Compound & Symmetry & System & Method & Remark & Result & experimental value \\
\hline
fcc Ti & - & - & PBE & - & volume 17 Å³/atom & Ti (P63/mmc): volume 17.66 Å³/atom (diffraction) \\
CaMg2Bi2 & No. 164 & - & PET-OMat-S (machine-learned potential) & - & elastic stiffness c44 20.80 GPa; Poisson's ratio (Voigt–Reuss–Hill average) 0.254; polycrystalline longitudinal sound velocity 3.357 km/s; polycrystalline transverse sound velocity 1.927 km/s; Debye temperature ΘD from the average sound velocity 203.2 K & - \\
MnCu2Al Heusler alloy & - & - & PET-OMat-S (machine-learned potential) & - & volume 13 Å³/atom & volume 13.17 Å³/atom (diffraction) \\
B1 InN & - & - & MS2 & doubtful: so small a gap may close between the k-points & calculated Eg 0.1 eV & InN (P63mc): band gap 0.7 eV (300 K, direct) \\
Fe3NiBi8O16 & C2 & - & r2SCAN & - & highest spin magnetic moment among all atomic sites 3.670 μB & - \\
ordered In0.8Ga0.2P0.4As0.6 & No. 160 & -0.5% biaxial strain in the (11-20) plane & MACE-MPA-0 (machine-learned potential) & - & volume 27 Å³/atom & - \\
zinc-blende GaAs & F-43m & - & GFN1-xTB (tight binding) & - & bulk modulus 56 GPa & bulk modulus 75.4 GPa (single crystal, 298 K, from single-crystal elastic constants) \\
TiPtPd2Ge2 & No. 10 & - & r2SCAN & doubtful: it includes the strain energy of another functional's geometry & ΔEf -0.4 eV atom⁻¹ & - \\
P-AuBr & - & -1.2% biaxial strain in the (001) plane & PBE+D3(BJ) & doubtful & directionally averaged hole effective mass (harmonic mean) 0.706 m₀ & - \\
Cs3CuO & No. 194 & +0.5% uniaxial strain along [1-100] & PET-OMAD-S+D3(BJ) (machine-learned potential) & - & volume 33 Å³/atom & - \\
AlGa3O6 & Cm & +1.5% biaxial strain in the (001) plane & LDA & - & calculated smallest direct gap 2.498 eV & Al0.5Ga1.5O3 (alloy, monoclinic beta, C2/m): band gap 5.15 eV (film, XPS energy loss onset) \\
spinel Sn3N4 & Fd-3m & - & PBEsol & doubtful & directionally averaged hole effective mass (harmonic mean) 0.798 m₀ & - \\